Relaxed structures from a DFT study of interstitial Al in MoO3 (Pnma)

They can include metastable forms and reference structures, such as a clean host or a free molecule. Learned potentials proposed many of the starting structures, and made any amorphous part.

A periodic cell (AlMo32O96, charge +2, net moment 1 μB), relaxed in HSE06 with forces of up to 0.11 eV/Å left:
129
Lattice="0 7.3568 -7.8071 0 -7.3568 -7.8071 -13.7642 0 0" pbc="T T T"
Mo -5.407 0.885 -13.98
O -3.77 0.923 -13.776
O -5.92 -0.927 -13.65
O -1.249 -0.913 -13.748
O -9.892 -0.84 -13.571
O -12.64 0.914 -13.609
O -7.661 0.934 -13.633
Mo -8.258 -0.924 -13.34
Mo -1.451 -0.922 -12.034
Mo -1.459 2.759 -12.018
O -5.614 -2.765 -11.767
O -3.086 -0.923 -11.843
O -5.617 0.948 -11.775
O -3.093 2.759 -11.817
O -0.933 -2.758 -11.726
O -12.906 -0.909 -11.691
O -0.926 0.918 -11.712
O -12.918 2.759 -11.685
O -10.749 -2.742 -11.557
O -8.093 -0.876 -11.621
O -10.783 0.946 -11.611
O -8.079 2.76 -11.637
Mo -12.39 -2.758 -11.394
Mo -12.411 0.921 -11.352
Mo -5.398 -2.736 -10.062
Mo -5.415 0.933 -10.067
Mo -5.416 4.585 -10.067
O -3.757 -2.768 -9.886
O -3.778 0.949 -9.88
O -3.777 4.569 -9.88
Mo -8.138 -4.598 -9.842
O -5.964 -4.598 -9.757
O -1.284 -4.597 -9.823
O -7.692 -2.734 -9.771
O -5.911 -0.904 -9.768
O -1.261 -0.914 -9.816
O -5.976 2.759 -9.752
O -1.23 2.76 -9.816
O -12.628 -2.774 -9.691
O -7.76 0.93 -9.723
O -9.905 2.759 -9.657
O -7.76 4.588 -9.722
O -9.858 -4.597 -9.637
O -9.901 -0.965 -9.574
O -12.559 0.913 -9.639
O -12.561 4.605 -9.639
Mo -8.272 2.759 -9.458
Mo -8.257 -0.918 -9.439
Mo -1.482 -4.598 -8.122
Mo -1.495 -0.88 -8.115
Mo -1.46 2.759 -8.111
Mo -1.495 6.397 -8.115
O -3.131 -0.896 -7.952
O -3.096 2.759 -7.95
O -3.131 6.414 -7.951
O -5.596 -6.455 -7.879
O -8.158 -4.599 -7.851
O -3.118 -4.598 -7.918
O -5.595 -2.741 -7.879
O -5.649 0.93 -7.865
O -5.648 4.588 -7.865
O -0.909 -6.454 -7.812
O -13.051 -4.598 -7.772
Al -9.909 -4.598 -7.751
O -0.909 -2.741 -7.81
O -12.85 -0.943 -7.802
O -0.924 0.918 -7.806
O -12.858 2.759 -7.776
O -0.925 4.6 -7.804
O -12.85 6.461 -7.802
O -10.862 -6.112 -7.728
O -10.861 -3.083 -7.728
O -8.025 -0.945 -7.73
O -8.112 2.758 -7.71
O -8.024 6.464 -7.73
O -10.705 0.935 -7.646
O -10.705 4.582 -7.647
Mo -12.552 -6.455 -7.491
Mo -12.552 -2.74 -7.49
Mo -12.344 0.939 -7.485
Mo -12.344 4.579 -7.485
Mo -5.407 -2.724 -6.173
Mo -5.428 0.938 -6.159
Mo -5.428 4.58 -6.159
O -3.77 -2.762 -5.968
O -3.787 0.948 -5.996
O -3.787 4.57 -5.995
O -9.763 -4.598 -5.905
O -5.985 -4.598 -5.896
O -1.274 -4.599 -5.923
O -1.249 -0.923 -5.941
O -1.234 2.758 -5.944
O -12.639 -2.753 -5.801
O -7.661 -2.773 -5.827
O -9.892 -1 -5.763
O -5.92 -0.912 -5.843
O -12.575 0.894 -5.785
O -7.774 0.883 -5.803
Mo -8.35 2.759 -5.753
O -5.978 2.759 -5.85
O -12.574 4.624 -5.785
O -7.774 4.634 -5.805
O -9.984 2.759 -5.702
Mo -8.063 -4.598 -5.53
Mo -8.258 -0.915 -5.532
Mo -1.451 -0.916 -4.226
Mo -1.449 2.759 -4.235
O -3.086 2.759 -4.056
O -5.618 -2.787 -3.968
O -3.086 -0.917 -4.036
O -5.613 0.927 -3.96
O -0.926 -2.756 -3.906
O -12.906 -0.93 -3.884
O -0.934 0.919 -3.917
O -12.891 2.759 -3.918
O -10.783 -2.784 -3.802
O -8.092 -0.964 -3.814
O -10.748 0.904 -3.75
O -8.074 2.76 -3.81
Mo -12.39 0.92 -3.587
Mo -12.411 -2.759 -3.545
Mo -5.397 0.897 -2.255
O -3.757 0.929 -2.078
O -5.911 -0.934 -1.961
O -1.261 -0.926 -2.009
O -7.692 0.895 -1.965
O -12.628 0.935 -1.884
O -9.901 -0.873 -1.766
Mo -8.257 -0.92 -1.631

A periodic cell (AlMo32O96, net moment 1 μB), relaxed in HSE06 with forces of up to 0.24 eV/Å left:
129
Lattice="0 7.3568 -7.8071 0 -7.3568 -7.8071 -13.7642 0 0" pbc="T T T"
O -5.94 -0.935 -13.733
O -1.216 -0.926 -13.725
O -3.739 0.832 -13.7
O -7.796 0.928 -13.678
Mo -5.379 0.835 -13.608
O -12.56 0.922 -13.593
O -9.973 -0.924 -13.546
Mo -8.33 -0.916 -13.393
Mo -1.411 -0.922 -12.015
Mo -1.415 2.759 -12.018
O -5.644 -2.784 -11.765
O -3.049 -0.936 -11.819
O -5.623 0.917 -11.805
O -3.055 2.759 -11.829
O -0.896 -2.761 -11.709
O -12.868 -0.919 -11.707
O -8.1 -0.88 -11.677
O -0.904 0.919 -11.712
O -12.879 2.759 -11.706
O -8.157 2.759 -11.707
O -10.719 -2.769 -11.588
O -10.715 0.94 -11.596
Mo -12.358 -2.758 -11.399
Mo -12.352 0.922 -11.402
Mo -5.423 -2.686 -10.019
O -3.784 -2.684 -9.879
O -3.773 0.94 -9.858
O -3.773 4.578 -9.857
Mo -8.42 -4.598 -9.793
O -1.23 -4.597 -9.812
O -7.818 -2.731 -9.792
O -5.962 -0.923 -9.796
O -1.215 -0.919 -9.821
O -7.782 0.937 -9.768
Mo -5.412 0.947 -9.834
O -5.945 2.759 -9.843
O -1.213 2.759 -9.826
O -7.782 4.581 -9.768
Mo -5.412 4.572 -9.825
O -5.957 -4.599 -9.7
O -12.562 -2.756 -9.691
O -9.964 -0.909 -9.665
O -12.553 0.919 -9.693
O -9.964 2.759 -9.656
O -12.554 4.598 -9.693
O -10.05 -4.598 -9.649
Mo -8.324 -0.922 -9.491
Mo -8.326 2.759 -9.511
Mo -1.437 -4.598 -8.106
Mo -1.418 -0.918 -8.112
Mo -1.409 2.759 -8.117
Mo -1.418 6.436 -8.112
O -7.955 -4.598 -7.886
O -3.08 -4.598 -7.916
O -3.056 -0.895 -7.92
O -5.623 0.943 -7.9
O -3.049 2.759 -7.925
O -5.621 4.574 -7.897
O -3.056 6.412 -7.919
O -0.918 -6.436 -7.805
O -5.64 -6.282 -7.824
O -12.88 -4.598 -7.805
Al -6.179 -4.597 -7.842
O -5.64 -2.913 -7.827
O -0.918 -2.76 -7.804
O -12.882 -0.921 -7.8
O -8.116 -0.908 -7.773
O -0.897 0.923 -7.809
O -12.868 2.759 -7.801
O -8.116 2.759 -7.77
O -0.896 4.595 -7.808
O -12.882 6.438 -7.8
O -8.116 6.426 -7.772
O -10.724 -6.451 -7.69
O -10.724 -2.745 -7.691
O -10.719 0.91 -7.69
O -10.719 4.608 -7.691
Mo -12.36 -6.436 -7.496
Mo -12.36 -2.759 -7.496
Mo -12.357 0.916 -7.497
Mo -12.357 4.601 -7.497
Mo -5.448 0.948 -6.09
Mo -5.446 4.57 -6.083
O -5.966 -4.597 -5.978
O -3.811 0.953 -5.955
O -3.809 4.564 -5.952
O -1.22 -4.599 -5.921
O -7.796 -2.767 -5.871
O -3.74 -2.671 -5.893
O -5.943 -0.904 -5.927
O -1.216 -0.912 -5.918
O -5.998 2.758 -5.932
O -1.225 2.758 -5.917
O -9.978 -4.598 -5.837
O -12.559 -2.761 -5.786
Mo -5.381 -2.674 -5.796
O -12.555 0.92 -5.787
O -7.786 0.89 -5.835
O -10.01 2.759 -5.795
O -12.555 4.597 -5.786
O -7.786 4.628 -5.835
O -9.973 -0.915 -5.739
Mo -8.375 2.759 -5.715
Mo -8.345 -4.598 -5.623
Mo -8.33 -0.924 -5.586
Mo -1.412 -0.917 -4.208
Mo -1.415 2.759 -4.207
O -5.623 -2.755 -3.997
O -3.049 -0.903 -4.012
O -5.644 0.943 -3.959
O -3.053 2.758 -4.003
O -0.904 -2.758 -3.906
O -8.1 -0.959 -3.87
O -12.868 -0.92 -3.9
O -0.896 0.921 -3.901
O -12.878 2.759 -3.894
O -10.715 -2.779 -3.788
O -10.719 0.93 -3.782
O -8.182 2.759 -3.834
Mo -12.352 -2.761 -3.595
Mo -12.358 0.918 -3.592
Mo -5.425 0.847 -2.216
O -3.785 0.845 -2.071
O -5.963 -0.915 -1.986
O -1.216 -0.922 -2.014
O -7.817 0.893 -1.984
O -9.964 -0.929 -1.858
O -12.561 0.917 -1.883
Mo -8.323 -0.917 -1.683

A periodic cell (AlMo32O96, charge +3), relaxed in DD-RSH-CAM with forces of up to 0.41 eV/Å left:
129
Lattice="0 7.3568 -7.8071 0 -7.3568 -7.8071 -13.7642 0 0" pbc="T T T"
Mo -5.446 0.881 -13.999
O -1.234 -0.911 -13.752
O -3.832 0.921 -13.787
O -5.964 -0.935 -13.676
O -9.844 -0.832 -13.568
O -12.643 0.914 -13.618
O -7.678 0.937 -13.613
Mo -8.234 -0.922 -13.328
Mo -1.418 -0.922 -12.056
Mo -1.43 2.759 -12.037
O -5.623 -2.763 -11.775
O -3.035 -0.918 -11.847
O -5.646 0.943 -11.78
O -3.045 2.759 -11.816
O -0.911 -2.756 -11.742
O -12.924 -0.908 -11.674
O -0.901 0.918 -11.729
O -12.941 2.759 -11.666
O -10.798 -2.753 -11.563
O -8.076 -0.915 -11.638
O -10.836 0.953 -11.612
O -8.094 2.76 -11.593
Mo -12.422 -2.759 -11.375
Mo -12.445 0.922 -11.325
Mo -5.414 -2.734 -10.087
Mo -5.443 0.933 -10.088
Mo -5.443 4.585 -10.088
O -3.798 -2.759 -9.897
O -3.827 0.942 -9.895
O -3.827 4.576 -9.896
O -5.985 -4.598 -9.77
O -1.271 -4.597 -9.822
O -7.704 -2.767 -9.783
O -5.951 -0.911 -9.786
O -1.247 -0.913 -9.815
O -5.997 2.759 -9.765
O -1.218 2.76 -9.816
Mo -8.119 -4.598 -9.701
O -12.628 -2.773 -9.688
O -7.752 0.93 -9.711
O -7.752 4.588 -9.71
O -9.826 -4.598 -9.631
O -9.85 -0.954 -9.59
O -12.561 0.912 -9.631
O -9.846 2.759 -9.591
O -12.562 4.606 -9.631
Mo -8.23 -0.905 -9.424
Mo -8.235 2.759 -9.364
Mo -1.449 -4.598 -8.14
Mo -1.462 -0.878 -8.133
Mo -1.431 2.759 -8.13
Mo -1.462 6.396 -8.133
O -3.081 -0.9 -7.956
O -3.05 2.759 -7.957
O -3.081 6.418 -7.956
O -5.631 -6.446 -7.882
O -8.174 -4.598 -7.872
O -3.068 -4.597 -7.92
O -5.63 -2.749 -7.882
O -5.649 0.928 -7.872
O -5.648 4.59 -7.872
O -0.881 -6.453 -7.823
O -13.059 -4.598 -7.756
O -0.88 -2.742 -7.822
O -12.861 -0.949 -7.787
O -0.902 0.917 -7.819
O -12.874 2.759 -7.761
O -0.903 4.601 -7.819
O -12.862 6.468 -7.787
O -10.886 -6.088 -7.728
Al -9.963 -4.598 -7.724
O -10.886 -3.108 -7.728
O -8.021 -0.96 -7.736
O -8.066 2.759 -7.66
O -8.021 6.479 -7.736
O -10.748 0.93 -7.629
O -10.748 4.59 -7.629
Mo -12.569 -6.456 -7.477
Mo -12.569 -2.739 -7.477
Mo -12.37 0.942 -7.463
Mo -12.371 4.577 -7.463
Mo -5.446 -2.72 -6.192
Mo -5.434 0.939 -6.184
Mo -5.433 4.579 -6.184
O -3.832 -2.759 -5.98
O -3.816 0.938 -6.008
O -3.816 4.58 -6.008
O -9.709 -4.598 -5.919
O -6.037 -4.598 -5.898
O -1.264 -4.598 -5.923
O -5.964 -0.904 -5.868
O -1.234 -0.926 -5.945
O -5.974 2.759 -5.861
O -1.228 2.759 -5.948
O -12.643 -2.752 -5.811
O -7.678 -2.776 -5.807
O -9.845 -1.006 -5.761
O -12.589 0.896 -5.782
O -7.776 0.934 -5.828
O -12.589 4.623 -5.782
O -7.776 4.585 -5.829
O -9.887 2.759 -5.7
Mo -8.27 2.759 -5.59
Mo -8.234 -0.917 -5.521
Mo -8.049 -4.598 -5.448
Mo -1.418 2.759 -4.257
Mo -1.418 -0.916 -4.249
O -3.035 2.759 -4.056
O -5.646 -2.782 -3.973
O -3.035 -0.92 -4.041
O -5.623 0.925 -3.968
O -0.901 -2.756 -3.922
O -12.924 -0.93 -3.867
O -0.911 0.918 -3.935
O -12.919 2.759 -3.9
O -10.836 -2.791 -3.804
O -8.076 -0.925 -3.831
O -10.798 0.915 -3.756
O -8.047 2.76 -3.826
Mo -12.422 0.921 -3.567
Mo -12.445 -2.76 -3.518
Mo -5.414 0.896 -2.28
O -3.798 0.92 -2.089
O -5.951 -0.927 -1.978
O -1.248 -0.926 -2.008
O -7.703 0.928 -1.977
O -12.628 0.934 -1.881
O -9.85 -0.885 -1.783
Mo -8.229 -0.934 -1.616

A periodic cell (AlMo32O96, charge +2, net moment 1 μB), relaxed in DD-RSH-CAM with forces of up to 0.28 eV/Å left:
129
Lattice="0 7.3568 -7.8071 0 -7.3568 -7.8071 -13.7642 0 0" pbc="T T T"
Mo -5.436 0.886 -13.999
O -3.819 0.926 -13.773
O -5.94 -0.925 -13.665
O -1.238 -0.912 -13.749
O -9.838 -0.837 -13.569
O -12.645 0.916 -13.617
O -7.649 0.938 -13.625
Mo -8.224 -0.924 -13.317
Mo -1.423 -0.922 -12.052
Mo -1.434 2.759 -12.034
O -5.622 -2.765 -11.765
O -3.039 -0.921 -11.842
O -5.626 0.948 -11.774
O -3.048 2.759 -11.811
O -0.915 -2.757 -11.742
O -12.93 -0.909 -11.677
O -0.907 0.918 -11.726
O -12.942 2.759 -11.668
O -10.799 -2.742 -11.558
O -8.077 -0.876 -11.619
O -10.838 0.946 -11.612
O -8.073 2.759 -11.648
Mo -12.421 -2.758 -11.376
Mo -12.445 0.92 -11.331
Mo -5.424 -2.738 -10.076
Mo -5.442 0.933 -10.084
Mo -5.442 4.585 -10.084
O -3.803 -2.768 -9.883
O -3.823 0.949 -9.877
O -3.823 4.569 -9.878
Mo -8.133 -4.598 -9.829
O -5.983 -4.598 -9.765
O -1.277 -4.597 -9.823
O -7.681 -2.738 -9.766
O -5.932 -0.905 -9.781
O -1.249 -0.914 -9.814
O -5.993 2.759 -9.766
O -1.221 2.76 -9.813
O -12.635 -2.772 -9.69
O -7.74 0.931 -9.718
O -9.848 2.759 -9.66
O -7.74 4.586 -9.717
O -9.838 -4.597 -9.628
O -9.851 -0.966 -9.578
O -12.571 0.913 -9.636
O -12.572 4.605 -9.636
Mo -8.226 -0.918 -9.421
Mo -8.236 2.759 -9.43
Mo -1.452 -4.598 -8.139
Mo -1.463 -0.882 -8.13
Mo -1.431 2.759 -8.126
Mo -1.463 6.4 -8.13
O -3.079 -0.898 -7.95
O -3.079 6.416 -7.95
O -5.605 -6.457 -7.88
O -8.168 -4.598 -7.868
O -3.068 -4.598 -7.913
O -5.605 -2.739 -7.88
O -5.658 0.93 -7.866
O -3.048 2.759 -7.948
O -5.657 4.587 -7.866
O -0.886 -6.452 -7.822
O -13.067 -4.598 -7.758
Al -9.906 -4.598 -7.753
O -0.886 -2.743 -7.82
O -12.864 -0.95 -7.787
O -0.903 0.916 -7.817
O -12.879 2.759 -7.762
O -0.904 4.601 -7.816
O -12.864 6.467 -7.787
O -10.894 -6.076 -7.727
O -10.894 -3.119 -7.727
O -8.01 -0.945 -7.733
O -8.098 2.758 -7.711
O -8.009 6.464 -7.733
O -10.753 0.933 -7.646
O -10.753 4.584 -7.647
Mo -12.562 -6.45 -7.477
Mo -12.562 -2.745 -7.477
Mo -12.373 0.938 -7.468
Mo -12.373 4.58 -7.468
Mo -5.436 -2.725 -6.192
Mo -5.458 0.939 -6.177
Mo -5.458 4.579 -6.177
O -3.819 -2.765 -5.966
O -3.837 0.947 -5.993
O -3.837 4.571 -5.993
O -9.724 -4.598 -5.927
O -6.006 -4.598 -5.91
O -1.266 -4.599 -5.92
O -5.94 -0.914 -5.858
O -1.238 -0.925 -5.942
O -5.996 2.759 -5.862
O -1.227 2.758 -5.945
O -12.644 -2.754 -5.809
O -7.649 -2.776 -5.819
O -9.838 -1.002 -5.762
O -12.585 0.895 -5.784
O -7.748 0.875 -5.795
O -12.585 4.624 -5.785
O -7.748 4.643 -5.796
O -9.951 2.759 -5.704
Mo -8.333 2.758 -5.729
Mo -8.047 -4.598 -5.517
Mo -8.224 -0.915 -5.509
Mo -1.423 2.759 -4.254
Mo -1.423 -0.916 -4.245
O -3.04 2.759 -4.057
O -5.627 -2.787 -3.967
O -3.039 -0.918 -4.035
O -5.621 0.926 -3.958
O -0.907 -2.756 -3.92
O -12.929 -0.93 -3.87
O -0.916 0.919 -3.933
O -12.916 2.759 -3.901
O -10.838 -2.784 -3.803
O -8.076 -0.964 -3.812
O -10.798 0.903 -3.751
O -8.072 2.759 -3.782
Mo -12.42 0.92 -3.569
Mo -12.445 -2.759 -3.524
Mo -5.424 0.899 -2.269
O -3.803 0.929 -2.075
O -5.932 -0.934 -1.974
O -1.25 -0.926 -2.007
O -7.681 0.899 -1.96
O -12.636 0.933 -1.883
O -9.851 -0.873 -1.77
Mo -8.225 -0.921 -1.613

A periodic cell (AlMo32O96, net moment 1 μB), relaxed in DD-RSH-CAM with forces of up to 0.17 eV/Å left:
129
Lattice="0 7.3568 -7.8071 0 -7.3568 -7.8071 -13.7642 0 0" pbc="T T T"
O -5.952 -0.954 -13.738
O -1.203 -0.926 -13.728
O -3.756 0.824 -13.715
O -7.783 0.923 -13.681
Mo -5.38 0.833 -13.646
O -12.57 0.92 -13.589
O -9.925 -0.927 -13.53
Mo -8.301 -0.908 -13.363
Mo -1.382 -0.924 -12.037
Mo -1.386 2.759 -12.041
O -5.633 0.927 -11.871
O -3.001 -0.94 -11.826
O -3.008 2.759 -11.841
O -5.669 -2.793 -11.746
O -0.873 -2.761 -11.724
O -12.888 -0.919 -11.689
O -8.086 -0.869 -11.667
O -0.886 0.919 -11.73
O -12.9 2.759 -11.69
O -8.148 2.759 -11.721
O -10.763 -2.768 -11.58
O -10.763 0.938 -11.591
Mo -12.383 -2.758 -11.376
Mo -12.38 0.922 -11.381
Mo -5.463 -2.683 -10.045
O -3.84 -2.682 -9.875
Mo -5.429 0.95 -9.91
O -3.809 0.936 -9.887
O -6.02 2.759 -9.88
Mo -5.428 4.569 -9.905
O -3.808 4.582 -9.886
Mo -8.407 -4.598 -9.782
O -1.214 -4.598 -9.817
O -7.808 -2.736 -9.769
O -5.999 -0.934 -9.78
O -1.206 -0.917 -9.825
O -7.766 0.934 -9.755
O -1.208 2.759 -9.829
O -7.766 4.584 -9.754
O -5.961 -4.599 -9.68
O -12.571 -2.757 -9.686
O -9.917 -0.904 -9.655
O -12.564 0.921 -9.689
O -9.893 2.759 -9.663
O -12.564 4.597 -9.689
O -10.022 -4.598 -9.633
Mo -8.295 -0.918 -9.462
Mo -8.274 2.759 -9.478
Mo -1.401 -4.598 -8.129
Mo -1.388 -0.915 -8.134
Mo -1.384 2.759 -8.139
Mo -1.388 6.433 -8.134
O -7.939 -4.598 -7.916
O -3.025 -4.598 -7.92
O -3.007 -0.884 -7.922
O -5.644 0.97 -7.891
O -3.005 2.759 -7.927
O -5.643 4.548 -7.888
O -3.007 6.402 -7.921
O -0.895 -6.438 -7.822
O -5.651 -6.267 -7.788
O -12.898 -4.598 -7.786
Al -6.178 -4.597 -7.845
O -5.652 -2.928 -7.793
O -0.895 -2.758 -7.822
O -12.9 -0.918 -7.784
O -8.105 -0.901 -7.765
O -0.876 0.924 -7.825
O -12.892 2.759 -7.785
O -8.102 2.759 -7.753
O -0.876 4.593 -7.825
O -12.901 6.436 -7.784
O -8.105 6.419 -7.764
O -10.771 -6.455 -7.685
O -10.771 -2.741 -7.686
O -10.764 0.918 -7.686
O -10.764 4.6 -7.687
Mo -12.387 -6.438 -7.474
Mo -12.387 -2.758 -7.474
Mo -12.383 0.919 -7.475
Mo -12.383 4.599 -7.475
Mo -5.501 0.951 -6.156
Mo -5.499 4.566 -6.152
O -5.976 -4.597 -5.995
O -1.204 -4.598 -5.926
O -7.783 -2.763 -5.875
O -3.757 -2.663 -5.909
O -5.954 -0.886 -5.933
O -1.203 -0.913 -5.921
O -3.885 0.962 -5.943
O -6.03 2.758 -5.876
O -1.213 2.759 -5.92
O -3.884 4.555 -5.94
O -9.93 -4.598 -5.844
O -12.569 -2.759 -5.782
Mo -5.381 -2.672 -5.837
O -12.562 0.921 -5.783
O -7.75 0.879 -5.809
O -9.976 2.76 -5.777
O -12.562 4.597 -5.783
O -7.75 4.638 -5.809
O -9.925 -0.912 -5.724
Mo -8.361 2.759 -5.706
Mo -8.316 -4.598 -5.608
Mo -8.301 -0.931 -5.556
Mo -1.382 -0.915 -4.23
Mo -1.384 2.759 -4.229
O -5.631 -2.764 -4.064
O -3.001 -0.899 -4.019
O -3.002 2.758 -4.005
O -0.886 -2.758 -3.923
O -8.086 -0.97 -3.86
O -12.888 -0.92 -3.882
O -0.873 0.921 -3.917
O -5.668 0.951 -3.94
O -12.893 2.759 -3.878
O -10.763 -2.778 -3.783
O -10.763 0.929 -3.774
O -8.167 2.758 -3.776
Mo -12.38 -2.761 -3.574
Mo -12.383 0.918 -3.569
Mo -5.465 0.844 -2.24
O -3.842 0.844 -2.068
O -6 -0.905 -1.97
O -1.207 -0.922 -2.017
O -7.807 0.897 -1.962
O -12.571 0.918 -1.879
O -9.916 -0.935 -1.848
Mo -8.294 -0.921 -1.654

A periodic cell (AlMo32O96, charge +1), relaxed in HSE06 with forces of up to 0.10 eV/Å left:
129
Lattice="0 7.3568 -7.8071 0 -7.3568 -7.8071 -13.7642 0 0" pbc="T T T"
O -5.963 -0.962 -13.74
O -1.211 -0.926 -13.726
O -3.729 0.815 -13.707
O -7.827 0.927 -13.673
Mo -5.365 0.821 -13.626
O -12.559 0.922 -13.588
O -9.973 -0.925 -13.543
Mo -8.335 -0.909 -13.397
Mo -1.405 -0.923 -12.018
Mo -1.413 2.759 -12.02
O -5.652 -2.794 -11.767
O -3.045 -0.94 -11.825
O -5.635 0.905 -11.829
O -3.056 2.759 -11.837
O -0.889 -2.761 -11.708
O -12.861 -0.92 -11.703
O -8.094 -0.923 -11.691
O -0.9 0.919 -11.714
O -12.878 2.759 -11.702
O -8.161 2.759 -11.66
O -10.712 -2.787 -11.58
O -10.712 0.94 -11.59
Mo -12.355 -2.759 -11.394
Mo -12.352 0.923 -11.396
Mo -5.423 -2.682 -10.042
O -3.787 -2.668 -9.89
Mo -5.415 0.947 -9.886
O -3.782 0.932 -9.89
O -5.977 2.759 -9.87
Mo -5.415 4.571 -9.883
O -3.782 4.586 -9.889
O -1.234 -4.598 -9.81
O -7.857 -2.781 -9.82
O -5.998 -0.933 -9.792
O -1.212 -0.918 -9.822
O -7.806 0.923 -9.774
O -1.212 2.759 -9.828
O -7.806 4.595 -9.773
Mo -8.418 -4.598 -9.657
O -5.944 -4.599 -9.675
O -12.558 -2.758 -9.687
O -9.965 -0.901 -9.669
O -12.549 0.919 -9.688
O -12.549 4.599 -9.688
O -10.049 -4.598 -9.585
O -9.964 2.759 -9.618
Mo -8.329 -0.911 -9.493
Mo -8.327 2.759 -9.476
Mo -1.438 -4.598 -8.107
Mo -1.414 -0.915 -8.115
Mo -1.407 2.759 -8.121
Mo -1.414 6.433 -8.115
O -7.942 -4.598 -7.872
O -3.087 -4.598 -7.917
O -3.055 -0.887 -7.925
O -5.621 0.959 -7.906
O -3.05 2.759 -7.933
O -5.619 4.559 -7.904
O -3.055 6.405 -7.925
O -0.917 -6.435 -7.806
O -5.657 -6.297 -7.806
O -12.883 -4.598 -7.801
Al -6.119 -4.598 -7.83
O -5.657 -2.898 -7.808
O -0.917 -2.761 -7.806
O -12.88 -0.921 -7.796
O -8.117 -0.935 -7.781
O -0.891 0.924 -7.81
O -12.865 2.759 -7.798
O -8.085 2.759 -7.76
O -0.891 4.594 -7.809
O -12.88 6.439 -7.796
O -8.117 6.452 -7.78
O -10.724 -6.448 -7.683
O -10.724 -2.748 -7.684
O -10.714 0.909 -7.683
O -10.714 4.609 -7.683
Mo -12.364 -6.437 -7.49
Mo -12.364 -2.759 -7.49
Mo -12.354 0.918 -7.491
Mo -12.354 4.6 -7.491
Mo -5.439 0.949 -6.133
Mo -5.438 4.568 -6.13
O -5.966 -4.597 -5.979
O -3.806 0.949 -5.968
O -3.805 4.568 -5.966
O -1.219 -4.598 -5.922
O -7.826 -2.767 -5.866
O -3.73 -2.654 -5.901
O -5.964 -0.878 -5.934
O -1.211 -0.913 -5.919
O -7.807 0.934 -5.883
O -6.002 2.758 -5.897
O -1.223 2.759 -5.919
O -7.807 4.584 -5.883
O -9.968 -4.598 -5.804
O -12.559 -2.761 -5.781
Mo -5.366 -2.661 -5.817
O -12.549 0.922 -5.782
O -9.962 2.759 -5.79
O -12.549 4.596 -5.782
O -9.973 -0.915 -5.736
Mo -8.342 -4.598 -5.558
Mo -8.335 -0.93 -5.59
Mo -8.33 2.759 -5.617
Mo -1.405 -0.916 -4.211
Mo -1.411 2.759 -4.212
O -5.635 -2.743 -4.022
O -3.045 -0.898 -4.018
O -5.652 0.953 -3.961
O -3.051 2.758 -4.006
O -0.9 -2.758 -3.907
O -12.861 -0.919 -3.895
O -8.094 -0.917 -3.884
O -0.889 0.922 -3.901
O -12.878 2.759 -3.89
O -8.152 2.758 -3.855
O -10.712 -2.779 -3.783
O -10.712 0.948 -3.773
Mo -12.352 -2.762 -3.588
Mo -12.355 0.92 -3.587
Mo -5.425 0.843 -2.237
O -3.788 0.829 -2.082
O -5.998 -0.906 -1.984
O -1.212 -0.922 -2.015
O -7.856 0.941 -2.013
O -9.965 -0.937 -1.862
O -12.558 0.919 -1.88
Mo -8.329 -0.927 -1.685
